First-principles data

Q: What does LDA give for gamma′-Fe4C (Pm-3m) (+2.4% uniaxial deformation along [110])?
A: The density of states within about 0.2 eV of the Fermi level is 1.078 states/eV per atom, the spin polarisation near the Fermi level is -63.61 % and the largest spin moment on one atom is 2.892 μB.

Q: What does r²SCAN give for InPbS (indium lead sulfide) (R-3m) (at 2 GPa)?
A: The density of states within about 0.2 eV of the Fermi level is 0.516 states/eV per atom.

Q: What does GGA-PBEsol give for Si5C3Ge2 (R3m) (-0.5% equibiaxial strain in (0001))?
A: The density of states within about 0.2 eV of the Fermi level is 0.239 states/eV per atom.

Q: What does SCAN give for CdGeN2 (P3m1)?
A: The density of states within about 0.2 eV of the Fermi level is 0.098 states/eV per atom.

Q: What does LDA give for Sn2GeSi (Pmm2) ((001) plane strained biaxially by +3%, remaining dimensions unchanged) (remark: doubtful)?
A: The density of states within about 0.2 eV of the Fermi level is 0.092 states/eV per atom.

Q: What does r²SCAN give for kagome FeGe (+3.6% shear deformation between [0001] and [1-100])?
A: The density of states within about 0.2 eV of the Fermi level is 0.555 states/eV per atom, the spin polarisation near the Fermi level is -6.91 % and the largest spin moment on one atom is 2.132 μB.
In the lab, unstrained FeGe (P6/mmm) shows an ordered moment of 1.7 μB (for Fe, roughly).

Task: estimate the GGA-PBE result for NbWV2Si4 (niobium tungsten vanadium silicide) (Pmm2).
Answer: density of states within about 0.2 eV of the Fermi level 0.567 states/eV per atom

Q: What does r²SCAN give for B2 AgLa?
A: The density of states within about 0.2 eV of the Fermi level is 0.845 states/eV per atom and the mean Fermi velocity is 5.324 10⁵ m/s.

Task: estimate the revPBE result for CdGeBi4P2 (P-6m2) (at 3 GPa) (remark: doubtful).
Answer: density of states within about 0.2 eV of the Fermi level 0.411 states/eV per atom

Task: estimate the RPBE result for Ni2AgSn intermetallic (F-43m).
Answer: density of states within about 0.2 eV of the Fermi level 0.700 states/eV per atom and mean Fermi velocity 5.129 10⁵ m/s

Task: estimate the r²SCAN result for Ag2HgSn (F-43m).
Answer: density of states within about 0.2 eV of the Fermi level 0.396 states/eV per atom and mean Fermi velocity 10.00 10⁵ m/s

Task: estimate the GGA-PBE result for NbTi2O6 (P-3m1) (remark: doubtful: the average over energy may be far from the value at the Fermi level itself, and can even change the other way).
Answer: density of states within about 0.2 eV of the Fermi level 0.589 states/eV per atom

Task: estimate the WC result for FeCo2Pt3Ni2 intermetallic (P4mm).
Answer: density of states within about 0.2 eV of the Fermi level 1.218 states/eV per atom, spin polarisation near the Fermi level -58.54 % and largest spin moment on one atom 2.815 μB

Q: What does GGA-PBE give for a sheet of SnSeTe?
A: The density of states within about 0.2 eV of the Fermi level is 0.379 states/eV per atom.

Q: What does revTPSS give for CaZn2NSb (Pmmm)?
A: The density of states within about 0.2 eV of the Fermi level is 0.283 states/eV per atom.

Q: What does r²SCAN give for 1T-PdTe2 (-2% uniaxial deformation along [1-100])?
A: The density of states within about 0.2 eV of the Fermi level is 0.464 states/eV per atom, the energy relative to the unstrained cell is 2.517 meV/atom and the uniaxial stress, positive in tension is -1.641 GPa.